19H-SiC in P3m1, -0.5% biaxial strain in the (10-10) plane
functional: DFT (PBE)
V/N: 10.5 Å3/atom
measured: unstrained SiC (P3m1): volume = 10.34 Å³/atom (diffraction)

monoclinic AgAuTe$_4$ in P2/c, no. 13
functional: DFT (PBEsol)
formation energy per atom: -0.07 eV per atom

Pb2Ir2O5 in P4/mmm
functional: SCAN
remark: doubtful: it includes the strain energy of another functional's geometry
formation energy per atom: -0.62 eV per atom

orthorhombic Ti$_2$MoHf$_2$N$_5$ in Imm2, no. 44
functional: MACE-MPA-0 (machine-learned potential)
formation energy per atom: -1.48 eV per atom

rhombohedral ZnGaInO$_4$ in R3m, no. 160, +2% uniaxial strain along [11-20]
functional: AM05
V/N: 12.0 Å3/atom

cubic MnPd$_3$ in Pm$\bar{3}$m, no. 221, on the lattice of Ni3Mn
functional: DFT (PBE)
average nearest-neighbor distance ⟨d$_{NN}$⟩: 2.521 Å
average nearest-neighbor distance at the 12-coordinate Pd site: 2.521 Å

cubic In$_2$O in Pn$\bar{3}$m, no. 224
functional: AM05
density of states within about 0.2 eV of the Fermi energy: 0.537 states/eV per atom
elastic constant C$_{11}$: 62.90 GPa
elastic constant C$_{12}$: 42.30 GPa
elastic constant C$_{44}$: -10.97 GPa

trigonal TiZrHfN$_3$ in P3m1, no. 156, +0.75% biaxial strain in the (0001) plane
functional: DFT (PBE)
unit-cell parameter a: 3.192 Å
c: 7.665 Å
mass density: 8.828 g/cc
average nearest-neighbor distance ⟨d$_{NN}$⟩: 2.219 Å
smallest first-neighbour distance of zirconium: 2.268 Å
maximum first-shell bond length around zirconium: 2.316 Å